Calculated properties

crystal & space group & system & experimental value & functional & result \\
\hline
trigonal Ru7Rh3 & P3m1, #156 & +1% (10-10) biaxial strain & - & PET-MAD-S 1.6 (machine-learned potential) & strain energy 4.182 meV/atom; avg. in-plane stress (+ = tension) 4.953 GPa \\
monoclinic Ni3Cu3Sn2 & Pm, #6 & - & - & r²SCAN & electronic density of states near the Fermi level (within about 0.2 eV) 0.484 states/eV per atom \\
tetragonal TaAs & I4_1md, #109 & -0.75% (001) biaxial strain & unstrained TaAs (body-centred tetragonal, I41md): a = 3.437, c = 11.656 Å (earlier structural studies) & DFT-LDA & lattice constant a 3.383 Å; cell length c 11.63 Å; mass density 12.76 g cm⁻³; average nearest-neighbor distance 2.577 Å; shortest Ta–neighbor distance in the first coordination shell 2.577 Å; largest Ta–ligand distance in the first coordination shell 2.579 Å \\
tetragonal LiNa2SbI6 & P4/m, #83 & - & - & GGA-PBE & lattice constant a 8.254 Å; cell length c 5.860 Å; mass density 3.894 g cm⁻³; average nearest-neighbor distance 3.089 Å \\